Calculated properties

- Mn$_{2}$CoAl$_{3}$ [P4/mmm], under biaxial strain of -1.5% in the (001) plane: rSCAN net magnetic moment μ 0.8 μB/atom
- Co$_{2}$NiSn [P4/mmm], cell parameters taken from Pd$_{2}$NiSn: GAM net magnetic moment μ 0.9 μB/atom
- Y6IrS12 [R-3]: DFT-PBEsol net magnetic moment μ 0.0 μB/atom
- Mn$_{2}$Ir$_{4}$TlAl [P4/mmm]: TASK (remark: not the ground state) net magnetic moment μ 0.9 μB/atom
- Fe$_{2}$Au$_{3}$Ge [P6$_{3}$/mmc]: PBEsol+SOC net magnetic moment μ 1.0 μB/atom
- NpB$_{2}$Si [R$\bar{3}$m]: DFT (LDA) net magnetic moment μ 0.8 μB/atom
- MnCoP [P$\bar{6}$2m]: DFT (r2SCAN) net magnetic moment μ 1.1 μB/atom [experimental value: MnCoP (Pnma): saturation moment per atom = 1.01 μB (powder, magnetization)]
- Ni13CoIr2 [P4/mmm]: vdW-DF2 net magnetic moment μ 0.5 μB/atom
- Co$_{2}$PtPd [P4/mmm], +1% strain applied along the [001] axis: DFT (r2SCAN) net magnetic moment μ 1.2 μB/atom
- Mn$_{2}$Ga$_{5}$ [P4/mbm]: DFT-PBEsol net magnetic moment μ 0.6 μB/atom [experimental value: saturation moment per atom = 0.3871 μB (magnetisation measurement)]
- InMnVH$_{6}$ [P312]: PBEsol+SOC net magnetic moment μ 0.1 μB/atom
- Al$_{2}$CuInO$_{5}$ [P3m1], cell parameters taken from Sc$_{2}$CuInO$_{5}$: TASK net magnetic moment μ 0.0 μB/atom
- Lu$_{2}$FeO$_{4}$ [I4/mmm]: rMS-RPBEl net magnetic moment μ 0.3 μB/atom
- KUCuS3 [Cmcm], +0.5% uniaxial strain along [001]: DFT (r2SCAN) net magnetic moment μ 0.3 μB/atom
- CoMn [P-3m1]: DFT (LDA) net magnetic moment μ 1.5 μB/atom
- Cr$_{2}$TiW$_{2}$N$_{5}$ [P3m1], under biaxial strain of +2% in the (0001) plane: DFT (r2SCAN) net magnetic moment μ 0.3 μB/atom
- FeCoPt$_{2}$ [P4/mmm], cell parameters taken from MoCoPt$_{2}$: DFT (LDA) net magnetic moment μ 1.4 μB/atom
- CuSc$_{4}$MnSe$_{8}$ [R3m]: hybrid DFT (HSE06) net magnetic moment μ 0.3 μB/atom
- MnSb$_{2}$O$_{6}$ [P4$_{2}$/mnm]: TM (remark: not the ground state) net magnetic moment μ 0.5 μB/atom [experimental value: MnSb2O6 (trigonal chiral layered, P321): saturation moment per atom = 0.5444 μB (powder, in a saturating field, 2.4 K, pulsed-field magnetisation)]
- MnPt$_{7}$ [I4/mmm]: LDA (VWN) net magnetic moment μ 0.5 μB/atom
- Fe$_{2}$Pd$_{3}$Pt$_{2}$Ni [Amm2], -4.5% strain along [010], no Poisson relaxation: SOGGA net magnetic moment μ 0.9 μB/atom
- MoCo$_{4}$Pt [F$\bar{4}$3m], under biaxial strain of +2% in the (001) plane: DFT-PBEsol net magnetic moment μ 0.6 μB/atom
- Heusler FeCo$_{2}$In: BEEF-vdW net magnetic moment μ 1.3 μB/atom
- ZrV2Te4 [C2/m]: DFT-PBEsol (remark: not the ground state) net magnetic moment μ 0.6 μB/atom
- PtFe$_{6}$Ni$_{7}$ [P4/mmm]: DFT (r2SCAN) net magnetic moment μ 1.6 μB/atom
- BaMnAs [P4/nmm], under 4.5 GPa: DFT (LDA) net magnetic moment μ 0.6 μB/atom
- Co$_{2}$FePd [P4/nmm]: DFT (LDA) net magnetic moment μ 1.6 μB/atom
- Fe4Pt3 [I4/mmm]: DFT (r2SCAN) net magnetic moment μ 1.9 μB/atom
- FePd$_{2}$Au [P4/mmm], magnetic ordering: UUD: BEEF-vdW net magnetic moment μ 0.3 μB/atom
- Pt$_{4}$Mn$_{5}$ [I4/mmm], cell parameters taken from Pt$_{4}$Ni$_{5}$: DFT-PBEsol (remark: doubtful) net magnetic moment μ 0.6 μB/atom
- MgVBr$_{6}$ [R$\bar{3}$], under biaxial strain of +1.5% in the (0001) plane: DFT (r2SCAN) net magnetic moment μ 0.1 μB/atom
- Zr$_{2}$CoAs$_{2}$ [P6$_{3}$/mmc]: PBEsol+SOC net magnetic moment μ 0.1 μB/atom